Simulation summary

With r2SCAN, we obtain for WO₃ (No. 113) a computed VBM–CBM gap of 1.12 eV. Experiment gives WO3 (P21/c) a band gap of 2.6 eV (n-type).
With r2SCAN, we obtain for MgZnSiO₄ (No. 74) (+2.4% uniaxial strain along [010], other dimensions held) an energy difference ΔE with respect to the unstrained lattice of 5.397 meV atom⁻¹ and a stress along the uniaxial loading direction (positive for tension) of 7.662 GPa.
With MACE-MPA-0 (machine-learned potential), we obtain for GeSnO₃ (No. 38) (remark: without LO-TO splitting) a highest optical phonon frequency at Γ of 671 cm-1.
Calculations on Ru₂CoCu (No. 47) (-3% biaxial strain in the (001) plane) with PBEsol (remark: doubtful) yield an atomic volume of 11.8 Å³ per atom.
Calculations on weberite Na₂NiCrF₇ with r2SCAN yield a maximum local spin moment of 2.900 Bohr magnetons.
Calculations on InYAl₂N₄ (No. 111) (+1% biaxial strain in the (110) plane) with HSE06@PBE yield a computed VBM–CBM gap of 2.32 eV.
Calculations on hexagonal close-packed Mg with PBE+D3(BJ) yield an atomic volume of 22.2 Å³ per atom. Experimentally, Mg (P63/mmc) has a volume of 23.79 Å³/atom (diffraction).
With GFN1-xTB (tight binding), we obtain for SiC (No. 44) an atomic volume of 11.7 Å³ per atom. In the lab, SiC (R3m) shows a volume of 10.36 Å³/atom (diffraction).
Calculations on ordered AlTe₀.₂₅Se₀.₅S₀.₂₅ (No. 160) with PBE+D3(BJ) yield a harmonic average of the effective mass of holes over crystal directions of 0.310 m₀.
With LDA, we obtain for Mn₃PtTe₄ (No. 12) (spins alternating (010) planes) an atomic volume of 20.1 Å³ per atom.
With PBE, we obtain for BaYLi₂O₅ (No. 123) a density ρ of 4.746 g/cc, a mean distance to the closest neighbouring atom of 2.075 Å, a unit-cell parameter a of 3.773 Å, a length of lattice vector c of 7.869 Å and a mean bond length between the Li site and its 5 nearest neighbours of 1.961 Å.
Calculations on T1-phase NaNbO₃ (-4.5% biaxial strain in the (001) plane) with HSE06@PBE yield a computed direct gap E_g,dir of 3.660 eV. When unstrained NaNbO3 (Pbcm) is measured, the smallest direct gap is 4.45 eV (295 K, spectroscopic ellipsometry).
With LDA, we obtain for Al2Hf2O7 (C2/m) (remark: doubtful: it includes the strain energy of another functional's geometry) a heat of formation of -3.37 eV atom⁻¹.
With r2SCAN, we obtain for Sc₂B₂SbP₃ (No. 42) (remark: doubtful: it includes the strain energy of another functional's geometry) a heat of formation of -0.24 eV atom⁻¹.
Calculations on InAu₂N (No. 123) with RPBE (remark: without LO-TO splitting) yield a highest optical phonon frequency at Γ of 392 cm-1.
Calculations on In₆PAs₅ (No. 156) (-1.2% biaxial strain in the (0001) plane) with r2SCAN (remark: without LO-TO splitting) yield a highest optical phonon frequency at Γ of 320 cm-1.
With HSE06@PBE, we obtain for a two-dimensional (2D) nanosheet of MoSTe a computed VBM–CBM gap of 1.55 eV.
Calculations on α-cristobalite SiO2 (P41212) (-0.5% uniaxial strain along [001]) with PBE yield an atomic volume of 15.3 Å³ per atom. Measurements on unstrained SiO2 (P41212) find a volume of 14.27 Å³/atom (diffraction).
Calculations on Pt₃PdFe₃ (No. 146) with PET-OMat-S (machine-learned potential) yield a softest optical mode frequency at q = 0 (negative if unstable) of 86.22 cm-1.
Calculations on Mn3CoSi4 (R3) with PET-OMat-S (machine-learned potential) (remark: without LO-TO splitting) yield a highest optical phonon frequency at Γ of 459 cm-1.
Calculations on CoAlNi2 (R3m) with PET-OMat-S (machine-learned potential) yield an elastic constant C44 of 73.50 GPa, a ν_VRH of 0.297, a longitudinal sound velocity v_l (polycrystalline) of 6.013 km/s, an isotropic aggregate V_S of 3.229 km/s and an elastic-constant Debye temperature T_D of 475.0 K.
Calculations on Rh2O3(II)-type In₂O₃ (-0.5% biaxial strain in the (100) plane) with PET-MAD-S 1.6 (machine-learned potential) yield an atomic volume of 12.3 Å³ per atom. Experimentally, unstrained In2O3 (R-3c) has a volume of 12.61 Å³/atom (diffraction).
With rev-vdW-DF2, we obtain for ordered ZrSnS₂.₅Se₁.₅ (No. 6) a heat of formation of -0.95 eV atom⁻¹.
With PBEsol, we obtain for InBiC₃N₆ (No. 161) a computed VBM–CBM gap of 2.60 eV.
With LDA, we obtain for HFeO₂ (No. 31) (+2.25% shear strain between [100] and [001]) a magnetic moment of 0.25 μB per atom.
With PBE, we obtain for ordered W₀.₈Mo₀.₂N (No. 38) (+2% uniaxial strain along [010], other dimensions held) a near-Fermi-level density of states (DOS, window half-width ≈ 0.2 eV) of 0.549 states/eV per atom and a stress along the uniaxial loading direction (positive for tension) of 11.77 GPa.
With PBEsol, we obtain for TaSi₂C₃ (No. 156) (remark: doubtful) a near-Fermi-level density of states (DOS, window half-width ≈ 0.4 eV) of 0.202 states/eV per atom.
With PBEsol, we obtain for YZn₂ (No. 194) a near-Fermi-level density of states (DOS, window half-width ≈ 0.4 eV) of 0.695 states/eV per atom.
Calculations on HgGa₂S₄ (No. 1) with PBEsol (remark: doubtful) yield a harmonic average of the effective mass of holes over crystal directions of 0.456 m₀.
With PBE, we obtain for LaCrZn₄ (No. 189) a unit-cell parameter a of 9.590 Å and a length of lattice vector c of 4.308 Å.
Calculations on ordered Ba₀.₅Sr₀.₅ZrO₃ (No. 225) (on the lattice of BaCaZr2O6) with r2SCAN yield a mean distance to the closest neighbouring atom of 2.253 Å and a mean bond length between the Sr site and its 12 nearest neighbours of 2.942 Å.
With CHGNet 0.3.0 (machine-learned potential), we obtain for HfVSiO₆ (No. 156) (at 10 GPa) an atomic volume of 9.1 Å³ per atom.